Computed values

(100)-oriented AgF3K surface (space group Pnma, #62), 9.2 Å film by HSE06 hybrid DFT -> density of states N(E) averaged over approximately EF ± 0.2 eV 0.169 states/eV per atom
(001)-oriented scheelite-type IO4Rb surface, 12.9 Å film by SevenNet-0 (machine-learned potential) -> surface energy 0.11 J/m^2
Al2BaLaO6 (space group Fm-3m, #225) by HSE06 hybrid DFT -> density of states N(E) averaged over approximately EF ± 0.4 eV 0.562 states/eV per atom
La2YSb2 (space group P4/mbm) by DFT (PBEsol) -> formation enthalpy -1.07 eV/atom
Ba2H2Te (space group I4/mmm, #139) by DFT (PBEsol) (remark: doubtful) -> harmonic mean of the directional hole effective masses 0.440 m_0
InLa4Rh (space group C2/c, #15) by DFT (PBEsol) -> density of states N(E) averaged over approximately EF ± 0.4 eV 1.057 states/eV per atom, VRH shear modulus G 13.94 GPa, VRH Young's modulus 37.10 GPa, νH 0.331, longitudinal acoustic velocity (polycrystalline average) 2.736 km s⁻¹, polycrystalline transverse sound velocity 1.375 km s⁻¹
ZrO2, (110) film, about 7 Å thick, with Se for the outermost O by HSE06 hybrid DFT -> theoretical smallest valence-to-conduction band gap at the same k-point 0.617 eV
LaMgSn (space group P63/mmc, #194), point defect Mg(Sn)^0, 36-atom cell, from the pure elements by HSE06 hybrid DFT (remark: doubtful: it includes the strain energy of another functional's geometry) -> defect formation energy 1.72 eV
Hg2MgSTe2 (space group Cm, #8), point defect Hg(Mg)^0, 36-atom cell, from the pure elements by HSE06 hybrid DFT -> defect formation energy 1.79 eV
Ca3Zn4 (space group Immm, #71) by MACE-MPA-0 (machine-learned potential) -> volume per atom 24.6 Å3/atom
Ir2Sc3Zn (space group P4/mmm, #123) by vdW-DF2 -> density of states N(E) averaged over approximately EF ± 0.4 eV 0.527 states/eV per atom
Ga3Hf3Sb3Ti7 (space group P-62m, #189), point defect Ge(Sb), 1 in 6 by r2SCAN+SOC (remark: doubtful: it includes the strain energy of another functional's geometry) -> substitutional energy -0.48 eV
(100)-oriented GeO6V2 surface (space group C2/m, #12), 6.9 Å film by HSE06 hybrid DFT (remark: doubtful) -> theoretical band gap 2.03 eV
Pt3Se8Sn (space group P-3m1, #164), point defect V(Pt)^0 (site 2 of 2), 36-atom cell by SCAN+rVV10 -> density of states N(E) averaged over approximately EF ± 0.4 eV 0.305 states/eV per atom
Ba2Pd3Sb4Y (space group C222, #21) by HISS -> density of states N(E) averaged over approximately EF ± 0.4 eV 0.297 states/eV per atom
Al7AuSr2 (space group P4mm, #99) by HSE06 hybrid DFT -> density of states N(E) averaged over approximately EF ± 0.4 eV 0.255 states/eV per atom
MgSiPAs (space group I212121) by DFT (PBEsol) -> harmonic mean of the directional hole effective masses 0.280 m_0, VRH shear modulus G 29.35 GPa, VRH Young's modulus 77.06 GPa, νH 0.313, longitudinal acoustic velocity (polycrystalline average) 6.003 km s⁻¹, polycrystalline transverse sound velocity 3.134 km s⁻¹
TaPd (space group P4/nmm), Pb substituting for Pd, 1 in 16 by HSE06 hybrid DFT (remark: doubtful: it includes the strain energy of another functional's geometry) -> substitutional energy 2.36 eV
gamma-O5Ti3 (space group C2/c, #15), point defect Se(O) (site 1 of 3), 1 in 20 by r2SCAN+rVV10 -> substitutional energy 5.83 eV
(110)-oriented In3P2Sb surface (space group Cmc21, #36), 12.7 Å film by HSE06 hybrid DFT -> average nearest-neighbor distance 2.578 Å, vertical distance between the film's topmost and bottommost nuclei 11.95 Å, closest atom–atom distance 2.479 Å
Ba3Zn4Ga2 (space group C2/m), Al substituting for Zn (next to 2 Ga and 1 Zn), 1 in 12 by DFT (PBEsol) -> substitutional energy -0.06 eV
SbSe4Y5 (space group C2/m, #12), point defect P(Se) (site 2 of 2), 1 in 20 by DFT (PBEsol) -> substitutional energy -0.19 eV
MgGeAsP (space group I212121) by r2SCAN meta-GGA -> formation enthalpy -0.38 eV/atom
(101)-oriented Ag3Pt2 surface (space group I4/mmm, #139), 11.0 Å film by HSE12 -> theoretical band gap 0.00 eV
AlBa3N3 (space group P63/m, #176) by r2SCAN+D3(BJ)-ATM+SOC -> volume per atom 22.7 Å3/atom
Mg3ZnO4 (space group P4/nmm), (100) surface, 7.5 Å film by HSE06 hybrid DFT -> theoretical smallest valence-to-conduction band gap at the same k-point 2.470 eV
PbSnS2 (space group R-3m), In substituting for Sn, 1 in 7 by PET-OMAD-S (machine-learned potential) -> substitutional energy 0.08 eV
MoNbS10Ta3 (space group R3m, #160), point defect V(S)^0 (site 6 of 10), 45-atom cell by DFT-LDA -> density of states N(E) averaged over approximately EF ± 0.4 eV 0.507 states/eV per atom
SrSnO3 (space group R-3c), (11-20) surface, 8.6 Å film by HISS -> theoretical band gap 3.85 eV; vs measured: bulk SrSnO3 (Pnma): band gap 3.9 eV (powder, 295 K, UV-Vis-NIR reflectance)
hexagonal Sb2Te (space group P-3m1, #164), point defect Se(Te) (3-fold site), 16.7% Se by optPBE-vdW (remark: doubtful) -> density of states N(E) averaged over approximately EF ± 0.4 eV 0.172 states/eV per atom
ZrAuGaSn (space group Pmmm), Zn substituting for Ga, 1 in 8 by r2SCAN+D3(BJ) -> density of states N(E) averaged over approximately EF ± 0.4 eV 0.384 states/eV per atom
Cu2Zn3HgB2Se8 (space group C2) by WC -> harmonic mean of the directional hole effective masses 0.207 m_0